Calculated properties

According to DFT (PBE), P substituting for Se (site 2 of 6) in MgZnSe2 [P3m1] (1 in 18) has an a of 4.124 Å, a length of lattice vector c of 20.50 Å, an average distance from the impurity site to the 4 nearest atoms of 2.519 Å and a relative change in volume per atom of -0.301 %.
According to DFT (PBE), ordered PtGe0.5Si0.5 (010) [P21/m, #11] (7.3 Å thick layer) has a work function of 4.7 eV.
At the DFT (PBEsol) level, ordered Sc0.6Al0.4N [Immm, #71] shows an average volume per atom of 10 Å^3/atom.
According to LDA (VWN), TiAl3O6 (titanium aluminum oxide) [R3, #146] has a net spin moment of 0.1 μB/atom.
At the r2SCAN meta-GGA level, SnGe2Se2Te (11-20) [P3m1, #156] (6.2 Å thick layer) (remark: doubtful: it includes the strain energy of another functional's geometry) shows a surface energy σ of 0.3 J/m².
At the DFT (PBEsol) level, a neutral S vacancy in Co3Sn2S2 [R-3m] (28-atom cell) shows an electronic density of states near the Fermi level (within about 0.4 eV) of 0.597 states/eV per atom, a degree of spin polarisation around EF of 6.80 %, a net μ_spin per cell of 3.685 μ_B and a maximum site-projected spin moment of 0.647 μ_B.
According to WC, ordered In0.4Ga0.6P0.2As0.8 [Cm, #8] has a calculated electronic gap between occupied and empty levels of 0.000 eV.
At the PET-MAD-S 1.6 (machine-learned potential) level, a neutral Si-on-Ge antisite defect (site 6 of 6) in SnSi5Ge6 [Pm, #6] (pure-element reservoirs, 24-atom supercell) shows a formation energy of 0.0 eV.
According to DFT (PBEsol), YScIn2N4 (yttrium scandium indium nitride) [Pmm2, #25] has an average volume per atom of 13 Å^3/atom.
At the DFT (PBE) level, a Mn dopant on a W site in tetragonal WSi2 (site fraction 1/9) shows a substitution energy E_sub of 0.5 eV.
As measured, GeSe (Pnma) has a smallest direct gap of 1.52 eV (nanostructure, 4 layers, diffuse reflectance). According to DFT (PBE), a sheet of alpha-GeSe [Pnma] (2 layers) has a calculated minimum direct band gap of 0.968 eV.
At the DFT-LDA level, a two-dimensional crystal of GeS2 [P42/nmc, #137] (1 monolayer) (remark: doubtful: it includes the strain energy of another functional's geometry) shows an enthalpy of formation of -0.3 eV atom⁻¹.
According to PBE+D3(BJ), a two-dimensional crystal of BiInSb2Te6 [Cm, #8] (2 ML) (remark: doubtful) has an electron affinity (EA) of 4.7 eV.
According to optB88-vdW, a sheet of HfPtS4 [P2/m] (3 layers) (remark: doubtful: the cells may differ in a second way, such as a distortion that only some of them made, so their differences needn't come from the stated change) has an IP of 6.3 eV.
At the DFT (PBEsol) level, ZrVSe4 (zirconium vanadium selenide) [Pc, #7] shows an enthalpy of formation of -0.9 eV atom⁻¹.
At the r2SCAN+D3(BJ) level, AlIn3Se4 [P1] (remark: doubtful: the cell and its end members may not have kept one structure) shows an energy of mixing ΔE_mix (reference states: InSe and AlSe, both in space group C2/m) of -2.978 meV per atom.
Measurements on CdS (P63mc) find an electronic permittivity of 5.26 and a refractive index of 2.529 (wurtzite). At the DFT (PBE) level, wurtzite CdS (remark: doubtful) shows a mean electronic dielectric constant ε∞ of 6.122 and a mean long-wavelength refractive index of 2.474.
According to PBEsol0, a neutral vacant Ru site in marcasite-type RuP2 [Pnnm, #58] (calculated in a cell of 24 atoms) has a calculated electronic gap between occupied and empty levels of 0.000 eV.
According to DFT (PBEsol), the (010) surface of PtPd3Ni2Si3 [Amm2] (21.1 Å film) has a surface energy σ of 2.1 J/m².
At the DFT (PBEsol) level, a neutral vacant N site (site 8 of 12) in In4YGaAl6N12 [P1, #1] (pure-element reservoirs, 24-atom supercell) shows a formation energy of 4.6 eV.
At the DFT (PBEsol) level, a Ta dopant on an Y site in YB2C2 [P4/mbm, #127] (site fraction 1/8) shows a substitution energy E_sub of 3.4 eV.
At the DFT-LDA level, fcc Co (111) (4.0 Å thick layer) shows an electronic density of states near the Fermi level (within about 0.2 eV) of 0.817 states/eV per atom, a degree of spin polarisation around EF of -52.81 % and a maximum site-projected spin moment of 1.625 μ_B.
According to PET-OMat-S+D3(BJ) (machine-learned potential), K8Ag2Au2Bi3Sb [Cm, #8] has a K0 of 19 GPa.
According to DFT (PBEsol), Pb3SiSn4 [Cm] has a calculated band gap of 0.0 eV.